At the r2SCAN+rVV10 level, Zn₃WO₆(0001) (R3, No. 146) shows a surface formation energy of 0.9 J/m2. According to r²SCAN, Rb₂LiPO₄ (Cmc2₁, No. 36) has a modulus of rigidity (G) of 15 GPa and a modulus of elasticity in tension of 41 GPa. According to the study of a defect (r2SCAN, against HSE06's band edges), a Zn-on-Ga substitution (Zn(Ga)) in Ag₂Ga₂SeS₃ (C2, No. 5) has a dopant formation energy ΔE_f at E_F = E_VBM + E_g/2 of 0.29 eV. According to r2SCAN+U, CaVSi₂O₆ (C2/c, No. 15) has a bulk modulus K of 117 GPa. At the r2SCAN+D4 level, the (01-12) surface of rhombohedral GeSe (R3m) shows a surface formation energy of 0.3 J/m2. According to r²SCAN, the (100) surface of Ti6PtBi (Pm-3) (remark: on the Ti side of (100), O next to Ti, H to Pt and Ti) has an activation barrier E_a for H₂O(ads) dissociation calculated with the r2SCAN functional of 0.21 eV, an E_FS(H₂O dissociation, adjacent fragments, r²SCAN) of -3.02 eV and a r2SCAN saddle-point energy for H₂O dissociation of -0.843 eV. According to r²SCAN, C15 YIr₂ has a modulus of rigidity (G) of 91 GPa and a modulus of elasticity in tension of 240 GPa. According to a hybrid's calculation of manganese's light (HSE06 ΔSCF on r2SCAN+U's structure, scaled to measurement), Mg₂Ge₃O₈ (P4₃32, No. 212) has a Mn²⁺ emission energy of 2.347 eV.